Computed values

VCuNa2F7 (No. 62) / r2SCAN+U / formation energy: -2.78 eV/atom
ThC2O6 (No. 15) / r²SCAN / formation energy: -2.38 eV/atom
Y12Co6Cu (Im-3) / r²SCAN / volume: 23.7 Å³/atom
Fe2Pr2Si2C (No. 12) / r²SCAN / mean Bader basin volume (Pr): 20.0 Å³ / mean Bader basin volume (Fe): 13.7 Å³ / mean Bader basin volume (Si): 21.1 Å³ / mean Bader basin volume (C): 13.5 Å³
Zr4InGaN2 (P-6m2) / r²SCAN / volume: 16.8 Å³/atom
BiCdCaSrAs (No. 36) / r2SCAN+rVV10 / electron effective mass: 0.24 m_e
RuFeYSi2 (No. 119) / r²SCAN / nearest neighbours (Fe–Si): 2.38 Å / nearest neighbours (Ru–Si): 2.38 Å / nearest neighbours (Y–Si): 3.06 Å
Ru3Nb2Zr (No. 123) / r²SCAN / volume: 16.3 Å³/atom
HfPbTl2S4 (No. 15) / r2SCAN+rVV10 / quadrupole coupling size (Hf): 136 MHz / highest NQR line (Hf): 29.0 MHz
Sc7RhCl12 (R-3) / HSE / computed band gap: 0.55 eV
LiRhAl2 (Fm-3m) / r²SCAN / volume: 13.4 Å³/atom [experiment: volume = 13.35 Å³/atom (diffraction)]
Sr2AgO2F2 (I4/mmm) / r²SCAN / volume: 15.5 Å³/atom
VInTl2Cl6 (No. 2) / r2SCAN+U+rVV10 / magnetic moment: 0.00 μB/atom
CH6CaN2O10Re2 (No. 2) / r2SCAN+rVV10 / elastic constant (C45): -2.3 GPa / elastic constant (C46): -0.7 GPa / elastic constant (C56): -1.9 GPa
Ga2Zn2Mg2Sr (No. 166) / r²SCAN / field gradient Vzz (Ga): 1.42 ×10²¹ V/m² / field gradient's asymmetry (Ga): 0.00 / quadrupole coupling size (Ga): 5.85 MHz / highest NQR line (Ga): 2.93 MHz
BiCoSnO5 (C2/c) / r2SCAN+U / nearest neighbours (Co–O): 1.84 Å / nearest neighbours (Sn–O): 2.01 Å / nearest neighbours (Bi–O): 2.24 Å
MgPt3Si2 (C2/m) / r²SCAN / states at the Fermi level: 0.28 per eV per atom
Ag7Sb (No. 225) / r²SCAN / unscreened plasma energy of free electrons: 6.02 eV / plasmonic quality −ε1/ε2 at 633 nm: 1.9 / sunlight absorbed by an opaque piece: 21 % / daylight through a 10 nm film: 35 % / mean interband ε2 from 800 to 2500 nm: 59
BaCl2F8 (No. 82) / r²SCAN / electron density of states mass: 8.2 m_e / effective density of conduction states at 300 K: 5.9e+20 per cm³ / distance to the next conduction band: 0.00 eV / hole mass: 30 m_e / hole density of states mass: 20 m_e / effective density of valence states at 300 K: 2.2e+21 per cm³
TiAgKF6 (No. 149) / r²SCAN / nearest neighbours (Ti–F): 1.88 Å / nearest neighbours (Ag–F): 2.44 Å / nearest neighbours (K–F): 2.68 Å
LaYPt4 (F-43m) / r²SCAN / computed band gap: 0.00 eV
Sn2Ga2MgBa (No. 164) / r²SCAN (remark: metallic, and in good metals electrons carry most of the heat) / bulk over shear modulus: 1.89 / longitudinal sound speed: 3.51 km/s / transverse sound speed: 1.95 km/s / mean sound speed: 2.17 km/s / Debye temperature: 216 K / minimum lattice thermal conductivity: 0.46 W/(m K)
W3La2O12 (No. 15) / r²SCAN / mean Bader basin volume (La): 18.2 Å³ / mean Bader basin volume (W): 10.2 Å³ / mean Bader basin volume (O): 15.6 Å³
Ag7Mg2Ba3 (No. 166) / r²SCAN / nearest neighbours (Mg–Ag): 2.79 Å / nearest neighbours (Ag–Ag): 2.94 Å / nearest neighbours (Ba–Ag): 3.53 Å / nearest neighbours (Ba–Mg): 3.54 Å